B1 NdP: calculated and measured properties

Lattice constant a: calculated: DFT (PBEsol) 5.775 Å | experiment: 5.83 Å (NaCl type (B1))
Volume: calculated: PET-OMat-S (machine-learned potential) 25.6 Å³/atom; r²SCAN+rVV10 25.55 Å³/atom; DFT (PBEsol) 24.08 Å³/atom; DFT (r2SCAN) 25.76 Å³/atom | experiment: 25.18 Å³/atom (diffraction); 22.93 Å³/atom (diffraction)
Density: calculated: DFT (PBEsol) 6.041 g/cm³; DFT (r2SCAN) 5.65 g/cm³; r²SCAN+rVV10 5.69 g/cm³ | experiment: 5.847 g/cm³ (X-ray); 5.94 g/cm³ (X-ray)